LiBaSbSe3 (Pbam): theory against experiment

Volume: lab: 29.05 Å³/atom (293 K, diffraction) | calculated: r²SCAN+rVV10 29.28 Å³/atom